Within PBE0, Ga2Al2B3P7 (Imm2) is found to have a theoretical smallest direct gap of 2.067 eV. Within r2SCAN+SOC, Sc2SnSeS3 (Cm) is found to have a hole mass (harmonic mean over directions) of 0.577 m_e and an energy of mixing from Sc2SnSe4 and Sc2SnS4 in the C2/m structure of -3.775 meV/atom. Ga4AlSb5 (Imm2) was studied in DFT-PBEsol, where its lowest optical phonon at the zone centre (negative if imaginary) equals 46.06 cm⁻¹, its mean lattice thermal conductivity at 300 K equals 26.60 W/(m K) and its mean lattice thermal conductivity at 300 K with a single isotope of each element equals 27.13 W/(m K). Within evGW0@r2SCAN, InGaAl2N4 (I-42m) (biaxially strained by +1.2% in the (001) plane) is found to have a theoretical band gap of 3.33 eV. KSiO2H (Cmcm) was studied in G0W0+BSE, where its binding energy of the lowest direct exciton equals 3.843 eV, its energy of the lowest bright exciton equals 5.113 eV and its refractive index at 589 nm with excitons equals 1.420. Na2Li2SrP2 (R-3m) was studied in DFT-HSE06, where its mean electron mass equals 0.40 electron masses. Within DFT-r2SCAN, Co2HfGa (P4/mmm) (biaxially strained by +1.5% in the (001) plane) is found to have a lowest optical phonon at the zone centre (negative if imaginary) of 113.1 cm⁻¹. Ga3AlPAs3 (Pmm2) (+3% biaxial (001) strain at constant perpendicular cell length) was studied in GFN1-xTB (tight binding), where its energy relative to the unstrained cell equals 16.11 meV/atom and its mean in-plane stress, positive in tension equals 3.505 GPa. Within DFT-HSE06, NaIn3P2S2 (P-4m2) (remark: without LO-TO splitting) is found to have a top optical phonon of 344 cm⁻¹. Within HSE12+SOC, Zr4Mo4Al3Ga (Amm2) is found to have a theoretical band gap of 0.00 eV. KNa2ZnH5 (Immm) was studied in PET-OMat-S (machine-learned potential), where its volume equals 13.3 Å³ per atom. Within MACE-MPA-0 (machine-learned potential), Ba2MgCdAu4Zn2 (C222) is found to have a volume of 24.9 Å³ per atom. GeSi4C5 (Imm2) was studied in DFT-PBEsol, where its bulk modulus equals 214 GPa. SrPdZnGa (R3m) was studied in HISS, where its theoretical band gap equals 0.00 eV. Within DFT-HSE06, Mg3Co2Cu (Cmmm) is found to have an elastic Debye temperature of 483.4 K. Within HISS, Ca2Co3Au (R-3m) (-1% biaxial strain in the (10-10) plane) is found to have a net moment of 0.82 μB per atom. MgRuPb2O6 (C2/m) was studied in DFT-r2SCAN (remark: doubtful), where its shear modulus (Hill average) equals 59.20 GPa, its Young's modulus (Hill average) equals 155.7 GPa, its Poisson's ratio (Hill average) equals 0.315, its longitudinal speed of sound in a polycrystal equals 5.057 km/s, its transverse speed of sound in a polycrystal equals 2.626 km/s and its elastic Debye temperature equals 379.1 K. MnAlF5 (Immm) (+2.4% biaxial (100) strain at constant perpendicular cell length) was studied in DFT-r2SCAN (remark: without LO-TO splitting), where its top optical phonon equals 673 cm⁻¹. Sr2CrNbO6 (C2/m) was studied in MACE-MPA-0 (machine-learned potential) (remark: not the ground state), where its volume equals 12.9 Å³ per atom. ZnTe (F-43m) (-1% biaxial strain in the (001) plane) was studied in DFT-PBEsol, where its energy relative to the unstrained cell equals 1.188 meV/atom and its mean in-plane stress, positive in tension equals -0.690 GPa. Within DFT-PBEsol, Ba4BiAsO8 (Cmmm) (-0.75% [100] uniaxial strain) is found to have a lowest optical phonon at the zone centre (negative if imaginary) of -56.82 cm⁻¹. Within rVV10, 3R-niobium(IV) sulfide (strained +1.5% in shear between [11-20] and [1-100]) (remark: without LO-TO splitting) is found to have a top optical phonon of 370 cm⁻¹. Experimentally, unstrained NbS2 (3-layer polytype, R3m) has a highest zone-centre phonon of 450 cm⁻¹ (Raman spectroscopy). CoPt2Ni (P2/m) was studied in r2SCAN+SOC, where its density of states within about 0.2 eV of the Fermi level equals 0.614 states/eV per atom, its largest spin moment on one atom equals 2.098 μB and its largest orbital moment on one atom, in size equals 0.068 μB. Within r2SCAN+SOC, ScHf2N3 (P-3m1) is found to have an energy of formation of -2.04 eV per atom.